First-principles data

According to EAM (force field), TaMoNiAl9 [R3] (remark: doubtful: it relaxed to a cell whose proportions differ from the given one's by over 8%; without LO-TO splitting) has a highest phonon wavenumber at q = 0 (without LO–TO splitting) of 293 1/cm.
According to rVV10+SOC, NdHI2 [R3m] (remark: not the ground state; doubtful) has a reciprocal of the direction-averaged inverse hole effective mass of 5.849 m0.
At the B1WC level, RuHfI6 [P-31m] shows a calculated energy gap of 2.27 eV.
According to r2SCAN, BeNaKGeCl6 [R3] (remark: doubtful) has a reciprocal of the direction-averaged inverse hole effective mass of 4.520 m0.
At the HSE06 level, NiY5Te4 [I4/m] shows a calculated energy gap of 0.00 eV.
According to rigid-ion Morse (force field), Sc2MgGeO6 [P-6m2] has a volume per atom of 11.6 A^3/atom.
According to PET-OMat-S (machine-learned potential), Ta2As2P [Cm] (remark: without LO-TO splitting) has a highest phonon wavenumber at q = 0 (without LO–TO splitting) of 395 1/cm.
According to PET-OMat-S (machine-learned potential), Al2NiRu [P4/mmm] (under biaxial strain of +3% in the (100) plane) has a volume per atom of 13.3 A^3/atom.
At the PBEsol level, AgTa [P4/nmm] shows a volume per atom of 17.3 A^3/atom.
At the r2SCAN level, ZnLi2GeS4 [Ama2] (remark: doubtful: it includes the strain energy of another functional's geometry) shows a formation energy from the elements of -1.04 eV per atom.
According to HSE06, GaPtMo [Cmmm] (remark: doubtful: it relaxed to a cell whose proportions differ from the given one's by over 8%) has an electronic DOS in a window of about ±0.2 eV centered on the Fermi energy of 0.256 states/eV per atom.
At the LDA level, Cu3AgPb2S4Se2 [P1] (on the lattice of Cu3AgSn2S4Se2) shows an electronic DOS in a window of about ±0.4 eV centered on the Fermi energy of 0.558 states/eV per atom.
According to PBEsol+DMFT, AgNiRh2Co2 [Amm2] has a largest lasting magnetic moment of any d shell in the paramagnetic regime of 1.389 Bohr magnetons, a maximum equal-time d-shell moment of 1.820 Bohr magnetons and a quasiparticle mass enhancement 1/Z of 2.744.
According to HSE06@PBE, Cd2BaP2 [P-3m1] (under biaxial strain of +3% in the (11-20) plane) has a calculated minimum direct energy gap of 1.077 eV. When unstrained Cd2BaP2 (P-3m1) is measured, the band gap is 1.51 eV (extrapolated with Varshni's formula, for 0 K, by photoluminescence).
According to r2SCAN+D3(BJ), CFN [I4mm] has an electron band mass of 0.77 m0.
According to r2SCAN, Sn4Ru3 [R-3m] has a stiffness matrix element C33 of 232.9 GPa, a stiffness matrix element C44 of 49.91 GPa, a Hill-averaged Poisson ratio of 0.348, a longitudinal wave velocity of the polycrystalline aggregate of 4.690 km/s, a S-wave velocity of the polycrystalline material of 2.265 km/s and a θ_D from the mean sound velocity of 287.0 K.